First-principles data

* HfZrNbN3 (Imm2), +1.6% biaxial strain in the (001) plane, other dimensions held: PBE density of states within about 0.2 eV of the Fermi level 0.349 states/eV per atom, energy relative to the unstrained cell 10.79 meV/atom, mean in-plane stress, positive in tension 9.577 GPa
* tetragonal Mg2InPO2 (I4/mmm): LDA (remark: doubtful: it includes the strain energy of another functional's geometry) energy of formation -1.61 eV/atom
* hexagonal B2NAs (P-6m2): rev-vdW-DF2 density 3.433 g/cm³, mean distance to the nearest neighbour 1.765 Å, lattice constant a 3.057 Å, lattice constant c 6.607 Å, mean distance from the As site to its 3 nearest neighbours 1.765 Å
* rhombohedral VNb2TaC4 (R3m): MACE-MPA-0 (machine-learned potential) energy of formation -0.51 eV/atom
* rhombohedral ordered Mg0.5Cd0.5S (R-3m): PBE volume 19.4 Å³/atom
* HfSn2SSe5, 2D sheet, +1% uniaxial strain along the shortest lattice vector: PET-OMat-S (machine-learned potential) energy relative to the unstrained cell 0.717 meV/atom, uniaxial stress, positive in tension 0.541 N/m
* orthorhombic TaW3S8 (Pmm2): r²SCAN density of states within about 0.4 eV of the Fermi level 0.201 states/eV per atom
* zinc-blende GaP (F-43m): r²SCAN density 4.126 g/cm³, mean distance to the nearest neighbour 2.361 Å, lattice constant a 5.453 Å, mean distance from the P site to its 4 nearest neighbours 2.361 Å; vs experimental value: density = 4.13 g/cm³ (theoretical density), a = 5.451 Å (zincblende, 300 K)
* monoclinic SnPbCd2Zn4Te8 (Pm), under biaxial strain of +2.4% in the (010) plane, other dimensions fixed: r²SCAN energy relative to the unstrained cell 7.470 meV/atom, mean in-plane stress, positive in tension 1.545 GPa
* rhombohedral nickel trialuminide (NiAl3) (R-3m): PBEsol density of states within about 0.2 eV of the Fermi level 0.313 states/eV per atom, mean Fermi velocity 6.882 10⁵ m/s, Drude plasma energy (mean over directions) 6.376 eV, Drude plasma energy (in the basal plane) 6.549 eV, Drude plasma energy (along c) 6.017 eV, resistivity times mean free path, ρλ (mean over directions) 11.32 10⁻¹⁶ Ω m²
* gallium monosulfide (GaS), 2D sheet, uniaxially strained in-plane by +1%, normal to a shortest lattice vector: RPBE theoretical band gap 2.26 eV
* rock-salt SnS (Fm-3m): r²SCAN volume 24.4 Å³/atom; vs experimental value: volume = 24.39 Å³/atom (diffraction)
* Al2PAs (P-4m2), +5.4% shear strain between [100] and [001]: PBE lowest optical phonon at the zone centre (negative if imaginary) 120.4 cm⁻¹
* TlYS2 (R-3m): RPBE volume 27.7 Å³/atom
* In4Ga2P3As3 (Cm), -1% biaxial strain in the (001) plane: PET-MAD-S 1.6 (machine-learned potential) volume 24.8 Å³/atom
* trigonal Cd5HgS6 (P3m1): LDA hole mass (harmonic mean over directions) 0.219 m_e